DFT results

- MgSiO3 in Pbcn, No. 60, biaxially strained by +2.4% in the (001) plane: DFT-LDA V/N 10.8 Å3/atom; vs experiment: unstrained MgSiO3 (Pbcn): volume = 10.76 Å³/atom (298 K, diffraction)
- GeSi3C4 in R3m, No. 160: optB88-vdW (remark: doubtful: it relaxed to a cell whose proportions differ from the given one's by over 8%) V/N 12.4 Å3/atom
- SiSe2 in P3121: PET-OMat-S+D3(BJ) (machine-learned potential) V/N 24.5 Å3/atom; vs experiment: SiSe2 (Ibam): volume = 28.25 Å³/atom (diffraction)
- niobium carbide Nb2C in P-3m1, No. 164, at 6 GPa: DFT (PBEsol) V/N 13.5 Å3/atom
- InB2N3 in Cmc2_1, No. 36: DFT (PBEsol) V/N 8.3 Å3/atom
- palladium bismuth manganese oxide PdBi2MnO6 in C2/c, No. 15: PBE+U V/N 13.3 Å3/atom
- KSn2Cl5 in I4/mcm, at 4 GPa: DFT (r2SCAN) V/N 23.9 Å3/atom
- defect chalcopyrite CdGa2Se4: AM05 V/N 25.9 Å3/atom; vs experiment: volume = 25.28 Å³/atom (diffraction)